DFT results

polar OsLiO3; HSE06; mean atomic volume 10 Å3/atom
Zr2Hf7Se (space group P-6m2, #187); r²SCAN; mean atomic volume 22 Å3/atom
MnNiO2 (space group R-3m, #166); r²SCAN; mean atomic volume 10 Å3/atom
GdSi3 (space group Pm-3m, #221); r²SCAN; mean atomic volume 18 Å3/atom
BiLi2NaO4 (space group P2/c, #13); r²SCAN; mean atomic volume 13 Å3/atom
ScFe2P2 (space group I4/mmm); GGA-PBE; mean atomic volume 13 Å3/atom
LiCoC2O6 (space group R-3, #148); r2SCAN+U; mean atomic volume 9 Å3/atom
Re3B (space group C2/m, #12); r²SCAN; mean atomic volume 12 Å3/atom [expt.: Re3B (Cmcm): volume 12.21 Å³/atom (diffraction)]
VNa2Cl4 (space group Cmmm, #65); r2SCAN+U; mean atomic volume 24 Å3/atom
Mn2Zr6N7 (space group P4/mmm); r²SCAN; mean atomic volume 12 Å3/atom
CoPrSi3 (space group I4mm, #107); GGA-PBE; mean atomic volume 17 Å3/atom
RuCsF3 (space group P4/mmm, #123); HSE06; mean atomic volume 18 Å3/atom
Al2Pd3Ca (space group Imma, #74), non-spin-polarized; r²SCAN; mean atomic volume 18 Å3/atom
NbK3S4 (space group I-43m, #217); r²SCAN; mean atomic volume 29 Å3/atom
BeCoSe2O6 (space group C2, #5); r2SCAN+U; mean atomic volume 13 Å3/atom
PtY2As (space group Cmcm, #63); r²SCAN; mean atomic volume 24 Å3/atom
EuSbO4 (space group P2_1/c, #14); r²SCAN; mean atomic volume 13 Å3/atom
MnCs2Te2 (space group Ibam, #72); r²SCAN; mean atomic volume 44 Å3/atom [expt.: volume 43.20 Å³/atom (diffraction)]
VCoF8 (space group P2_1, #4); r2SCAN+U; mean atomic volume 14 Å3/atom
ordered Ba0.5Sr0.5I2 (space group Pca2_1, #29); HSEsol; mean atomic volume 43 Å3/atom
PtIrKAs2 (space group I-4m2, #119), non-spin-polarized; r²SCAN; mean atomic volume 22 Å3/atom
TiCaCs2F6 (space group Fm-3m, #225); r²SCAN; mean atomic volume 17 Å3/atom
V4K2Rb2O11 (space group C2, #5); r2SCAN+U; mean atomic volume 16 Å3/atom
NaMn2O4H (space group P-1, #2); r2SCAN+U+rVV10; mean atomic volume 11 Å3/atom
GaCuKF6 (space group P-42_1m, #113); r²SCAN; mean atomic volume 14 Å3/atom [expt.: GaCuKF6 (P21/c): volume 13.52 Å³/atom (diffraction)]
MnCo2O4 (space group I-4, #82); r2SCAN+U; mean atomic volume 13 Å3/atom
Tl2CdC6Se2 (space group P6_3mc, #186); r2SCAN+rVV10; mean atomic volume 19 Å3/atom
LiAs5O12 (space group P21/m); r2SCANh; mean atomic volume 11 Å3/atom
Mn5Fe2S8 (space group I-4m2); r²SCAN; mean atomic volume 21 Å3/atom
Al4Co8Fe3Ti (space group P4/mmm, #123); r²SCAN; mean atomic volume 12 Å3/atom
Pt2PrNa (space group Fm-3m, #225); r²SCAN; mean atomic volume 21 Å3/atom
HfSeS (space group R-3m, #166); r²SCAN; mean atomic volume 26 Å3/atom